Simulation summary

When Ag2Te (P21/c) is measured, the volume is 22.58 Å³/atom (295 K, diffraction). We ran r2SCAN+rVV10 on monoclinic Ag2Te and found that its volume per atom is 22.5 Å3/atom. When Fe4O5 (Cmcm) is measured, the volume is 9.94 Å³/atom (diffraction). We ran rVV10 on Fe4O5 (space group Cmcm) and found that its volume per atom is 10.0 Å3/atom. In the lab, PdS2 (Pbca) shows a volume of 18.99 Å³/atom (diffraction). We ran vdW-DF2 on orthorhombic PdS2 and found that its volume per atom is 22.2 Å3/atom. When NaYbP2S6 (space group P-1) is calculated with rev-vdW-DF2, the volume per atom is 22.1 Å3/atom. When TmZn (Pm-3m) is measured, the volume is 21.70 Å³/atom (diffraction). When B2 TmZn is calculated with vdW-DF3-opt2, the volume per atom is 21.1 Å3/atom. In experiments on Sr2RuO4 (I4/mmm), the volume is 13.60 Å³/atom (diffraction). We ran MS2 on K2NiF4-type Sr2RuO4 and found that its volume per atom is 13.7 Å3/atom. We ran rVV10 on LaAl (space group Cmcm) and found that its volume per atom is 26.8 Å3/atom. We ran r2SCAN+rVV10 on cubic Laves phase YbAl2 and found that its volume per atom is 19.8 Å3/atom. In the lab, Ca5(BO3)3F (Cm) shows a volume of 12.59 Å³/atom (diffraction). We ran revPBE on Ca5(BO3)3F (space group Cm) and found that its volume per atom is 13.3 Å3/atom. Experiment gives LiBaB9O15 (R-3c) a volume of 11.43 Å³/atom (diffraction). When LiBaB9O15 (space group R-3c) is calculated with optB88-vdW, the volume per atom is 11.5 Å3/atom. We ran PET-OMat (a learned potential that was trained on PBE), at its own relaxed structure and not DFT's on D019 LaAl3 and found that its volume per atom is 22.3 Å3/atom. As measured, Os (P63/mmc) has a volume of 13.98 Å³/atom (diffraction). When Os (space group P63/mmc) is calculated with revTPSS, the volume per atom is 13.9 Å3/atom. Experimentally, Cs2CdSn3Se8 (P212121) has a volume of 33.44 Å³/atom (293 K, diffraction). We ran optB86b-vdW on Cs2CdSn3Se8 (space group P2_12_12_1) and found that its volume per atom is 33.3 Å3/atom. In the lab, Y2SiO5 (C2/c) shows a volume of 13.83 Å³/atom (diffraction). When X2 phase Y2SiO5 is calculated with r2SCAN+rVV10, the volume per atom is 13.2 Å3/atom. When Heusler Ni2TiAl is calculated with r2SCAN-L, the volume per atom is 12.6 Å3/atom. Experiment gives SiS2 (Ibam) a volume of 24.96 Å³/atom (diffraction). When orthorhombic SiS2 (space group Ibam) is calculated with SCAN, the volume per atom is 25.6 Å3/atom. Experimentally, LiGaO2 (Pna21) has a volume of 10.75 Å³/atom (diffraction). We ran PBE+D3 on LiGaO2 (space group Pna21) and found that its volume per atom is 10.8 Å3/atom. In the lab, BiO(IO3) (Pca21) shows a volume of 14.96 Å³/atom (296 K, diffraction). When BiO(IO3) (space group Pca21) is calculated with HSE, the volume per atom is 15.2 Å3/atom. As measured, Ta4AlC3 (P63/mmc) has a volume of 12.64 Å³/atom (293 K, diffraction). We ran optB86b-vdW on Ta4AlC3 MAX phase and found that its volume per atom is 12.7 Å3/atom. We ran B3LYP on SrAuSi3 (space group I4mm) and found that its volume per atom is 20.4 Å3/atom. In the lab, MgSiP2 (I-42d) shows a volume of 20.65 Å³/atom (diffraction). When chalcopyrite MgSiP2 is calculated with optB86b-vdW, the volume per atom is 20.9 Å3/atom. Experiment gives Li2WO4 (R-3) a volume of 13.61 Å³/atom (diffraction). We ran r2SCAN0 on phenacite-type Li2WO4 and found that its volume per atom is 13.3 Å3/atom. Experiment gives MnB (Pnma) a volume of 8.58 Å³/atom (diffraction). When FeB-type MnB is calculated with r²SCAN, the volume per atom is 8.3 Å3/atom. We ran HSE06+D3 on Pd2Al (space group Pnma) and found that its volume per atom is 13.7 Å3/atom. In experiments on K2Te (Fm-3m), the volume is 46.50 Å³/atom (diffraction). We ran RPBE on K2Te (space group Fm-3m) and found that its volume per atom is 49.6 Å3/atom. When Na3MoO4Cl (P4/nmm) is measured, the volume is 16.66 Å³/atom (296 K, diffraction). We ran PBE0 on Na3MoO4Cl (space group P4/nmm) and found that its volume per atom is 16.7 Å3/atom. Measurements on CrF2 (P21/c) find a volume of 12.96 Å³/atom (diffraction). When CrF2 (space group P2_1/c) is calculated with DFT-LDA, the volume per atom is 12.1 Å3/atom. When K2ReH9 (P-62m) is measured, the volume is 12.30 Å³/atom (diffraction). When K2ReH9 (space group P-62m) is calculated with r2SCAN+rVV10, the volume per atom is 11.6 Å3/atom. We ran BLYP on NaInO2 (space group R-3m) and found that its volume per atom is 13.3 Å3/atom. When rock-salt CaSe (space group Fm-3m) is calculated with r2SCAN+rVV10, at 300 K with vibrations, the volume per atom is 26.1 Å3/atom. In experiments on TaCl3 (Fd-3m), the volume is 41.17 Å³/atom (diffraction). We ran DFT-LDA on TaCl3 (space group C2/m) and found that its volume per atom is 21.4 Å3/atom. As measured, K3SmGa3B12S12I (P6322) has a volume of 21.05 Å³/atom (293 K, diffraction). We ran HSE06+D3 on K3SmGa3B12S12I (space group P6322) and found that its volume per atom is 20.0 Å3/atom.